orthorhombic Sr<sub>2</sub>CuO<sub>3</sub> (#71), Ir<sub>Sr</sub> center, site fraction 1/10 by DFT-r2SCAN → lattice constant a 3.468 Å, lattice constant b 3.911 Å, lattice constant c 12.70 Å, change in volume per atom -0.895 %
Al3PAs2 (I-4m2) by DFT-PBEsol → lattice constant a 3.971 Å, lattice constant c 16.83 Å, density 3.276 g/cm³, mean distance to the nearest neighbour 2.422 Å, shortest distance between two atoms 2.393 Å
YGa3As4 (Pmm2) by DFT-r2SCAN → lattice constant a 4.099 Å, lattice constant b 8.394 Å, lattice constant c 5.912 Å, density 4.879 g/cm³, mean distance to the nearest neighbour 2.503 Å, mean distance from As to its 3 nearest neighbours 2.504 Å
HfZrGe2As2 (P4mm) by DFT-r2SCAN → lattice constant a 3.672 Å, lattice constant c 8.319 Å
tetragonal CaMnFeGe<sub>2</sub> (#119) by DFT-r2SCAN → lattice constant a 4.055 Å, lattice constant c 10.93 Å
tetragonal Mo<sub>5</sub>B<sub>2</sub>P (#140), Ta<sub>Mo</sub> center (site 3 of 3), 10% Ta-doped by DFT-r2SCAN → lattice constant a 5.994 Å, lattice constant c 11.12 Å, mean distance from the doped site to its 9 nearest neighbours 2.608 Å, change in volume per atom 0.957 %
orthorhombic InSn (#59), Zn<sub>In</sub> center, 6.25% Zn-doped by DFT-PBEsol (remark: doubtful: the k-mesh, or the interpolation on it, may be too coarse) → lattice constant a 3.222 Å, lattice constant b 4.933 Å, lattice constant c 6.478 Å
hexagonal Zr<sub>4</sub>InGeN<sub>2</sub> (#187) by DFT-r2SCAN → lattice constant a 3.298 Å, lattice constant c 14.16 Å
Sn2S3Te (Pm), Ge substituting for Sn (site 2 of 4), 1 in 8 by r²SCAN+D3(BJ) → lattice constant a 6.491 Å, lattice constant b 3.717 Å, lattice constant c 12.48 Å, mean distance from the doped site to its 6 nearest neighbours 2.503 Å, change in volume per atom -2.256 %
hexagonal GeSi<sub>2</sub> (#194) by DFT-r2SCAN → lattice constant a 3.879 Å, lattice constant c 19.26 Å
cubic RhCoZnGa (#216), In<sub>Ga</sub> center, site fraction 1/8 by DFT-r2SCAN → lattice constant a 5.877 Å, mean distance from the doped site to its 8 nearest neighbours 2.617 Å, change in volume per atom 1.644 %
Cu2CrS4, sheet by DFT-PBEsol → lattice constant a 5.189 Å, height between the outermost atoms 2.556 Å
monoclinic SrSnGeO<sub>5</sub> (#15), Sb<sub>Sn</sub> center, site fraction 1/4 by DFT-r2SCAN → lattice constant a 6.928 Å, lattice constant b 9.354 Å, lattice constant c 7.366 Å, mean distance from the doped site to its 6 nearest neighbours 2.077 Å, change in volume per atom 1.076 %
BaCaN4 (C2), O substituting for N (site 2 of 2), 1 in 16 by DFT-r2SCAN → lattice constant a 6.706 Å, lattice constant b 4.175 Å, lattice constant c 6.879 Å, mean distance from the doped site to its nearest neighbour 1.418 Å, change in volume per atom 0.339 %
orthorhombic La<sub>3</sub>Cu<sub>4</sub>P<sub>4</sub> (#71) by DFT-r2SCAN → lattice constant a 4.056 Å, lattice constant b 4.198 Å, lattice constant c 23.58 Å
tetragonal Rh<sub>3</sub>Ni<sub>3</sub>Cu<sub>2</sub>Al<sub>8</sub> (#123) by DFT-r2SCAN → lattice constant a 4.153 Å, lattice constant c 11.71 Å
wurtzite CdS (P63mc), Sn substituting for Cd, 1 in 24 by DFT-HSE06 → lattice constant a 4.190 Å, lattice constant c 6.790 Å, mean distance from the doped site to its 4 nearest neighbours 2.759 Å, change in volume per atom 1.228 %
orthorhombic CdZn<sub>2</sub>STe<sub>2</sub> (#21) by DFT-r2SCAN → lattice constant a 4.225 Å, lattice constant b 7.238 Å, lattice constant c 9.704 Å
orthorhombic PtNi<sub>3</sub> (#65), Al<sub>Pt</sub> center, site fraction 1/8 by DFT-r2SCAN → lattice constant a 5.122 Å, lattice constant b 10.26 Å, lattice constant c 3.592 Å, mean distance from the doped site to its 12 nearest neighbours 2.545 Å, change in volume per atom -0.710 %
monoclinic Hf<sub>4</sub>ZrS<sub>4</sub>Se<sub>6</sub> (#8) by r²SCAN+D3(BJ) → lattice constant a 22.64 Å, lattice constant b 3.710 Å, lattice constant c 8.930 Å, density 6.426 g/cm³, mean distance to the nearest neighbour 2.589 Å, β of the conventional cell 104.2 °
triclinic YAg<sub>9</sub>Bi<sub>2</sub> (#2) by DFT-r2SCAN → lattice constant a 5.644 Å, lattice constant b 5.645 Å, lattice constant c 9.712 Å
orthorhombic MoPt<sub>6</sub>Ni<sub>5</sub> (#65), Ga<sub>Pt</sub> center (next to 2 Mo, 6 Ni and 4 Pt), site fraction 1/18 by DFT-PBEsol → lattice constant a 3.793 Å, lattice constant b 11.34 Å, lattice constant c 7.324 Å, mean distance from the doped site to its 12 nearest neighbours 2.627 Å, change in volume per atom -0.314 %
rhombohedral Ba<sub>3</sub>Y<sub>4</sub>O<sub>9</sub> (#146), Au<sub>Y</sub> center (site 4 of 4), 6.25% Au-doped by DFT-PBEsol → lattice constant a 6.029 Å, lattice constant c 25.28 Å, mean distance from the doped site to its 6 nearest neighbours 2.212 Å, change in volume per atom -0.635 %
LiNbO3-type ZnTiO3 (R3c) by DFT-r2SCAN → lattice constant a 5.083 Å, lattice constant c 13.75 Å; vs observed: a = 5.095, c = 13.718 Å (powder X-ray diffraction)